With GGA-PBEsol, we obtain for ZrSnPt₂S₈ (C2/m) an average electron effective mass of 0.37 mₑ.

Calculations on Ba₂PbSn₃O₉ (P4/mmm) (+1% strain applied along the [100] axis) with r²SCAN (remark: doubtful) yield a directionally averaged hole effective mass (harmonic mean) of 1.245 mₑ.

Calculations on FeNiB₂ (Amm2) with GGA-PBE yield a maximum first-shell bond length around iron of 2.154 Å.

With HSE06@PBE, we obtain for a two-dimensional structure of ordered Sb₂Se₁.₅Te₁.₅ (under an in-plane biaxial strain of +3%) a calculated VBM–CBM gap of 0.90 eV.

Calculations on Ti₂TaMoSe₈ (Pmm2) (+1.2% isotropic strain within the (010) plane) with r²SCAN+rVV10 yield an electronic DOS in a window of about ±0.4 eV centered on the Fermi energy of 0.473 states/eV per atom.

With PET-OMat-S (machine-learned potential), we obtain for ordered Pt₂Ge₀.₅Si₀.₅ (P6̄m2) a volume of 15.6 Å3/atom.

With GGA-PBE, we obtain for Ru₆Rh₇Co (P3m1) (+2% isotropic strain within the (0001) plane) an electronic DOS in a window of about ±0.4 eV centered on the Fermi energy of 1.266 states/eV per atom, a spin polarisation near the Fermi level of -1.47 %, a largest local spin magnetic moment μ_spin of 1.552 Bohr magnetons, an energy difference ΔE with respect to the unstrained lattice of 17.08 meV per atom and an avg. in-plane stress (+ = tension) of 9.585 GPa.

With PET-OMat-S (machine-learned potential), we obtain for AuAgAl₄ (Cccm) (remark: without LO-TO splitting) a highest Γ-point phonon frequency of 272 cm^-1.

Calculations on ZnAl (Cm) (-0.5% isotropic strain within the (001) plane) with GGA-PBE yield an electronic DOS in a window of about ±0.2 eV centered on the Fermi energy of 0.322 states/eV per atom, an energy difference ΔE with respect to the unstrained lattice of 0.455 meV per atom and an avg. in-plane stress (+ = tension) of -0.665 GPa.

Calculations on 2H β-gallium(II) selenide with vdW-DF-cx yield a calculated VBM–CBM gap of 0.80 eV. As measured, it has a band gap of 2.0 eV.

With GGA-PBEsol, we obtain for RbI₃ (rubidium triiodide) (I4/mmm) (remark: doubtful) an electronic DOS in a window of about ±0.2 eV centered on the Fermi energy of 0.746 states/eV per atom.

Calculations on a sheet of Ta2NiTe5 with r²SCAN (remark: doubtful) yield an electronic DOS in a window of about ±0.2 eV centered on the Fermi energy of 0.208 states/eV per atom.

With SevenNet-l3i5 (machine-learned potential), we obtain for alpha-nickel monosulfide (-1% strain applied along the [11̄00] axis) (remark: without LO-TO splitting) a highest Γ-point phonon frequency of 300 cm^-1. In the lab, unstrained NiS (R3m) shows a highest zone-centre phonon of 370 cm⁻¹ (Raman).

Calculations on Ba3SiSe (P3m1) with RPBE yield a calculated minimum direct energy gap of 0.474 eV.

With PBE0@PBE, we obtain for NaLiNb₂O₆ (R3) (pressurized to 3 GPa) a calculated minimum direct energy gap of 5.842 eV.

With PET-MAD-S 1.6 (machine-learned potential), we obtain for ordered Hg₀.₅Zn₀.₅Te (R3m) (+1.2% isotropic strain within the (0001) plane) a softest optical mode frequency at q = 0 (negative if unstable) of 26.92 cm^-1.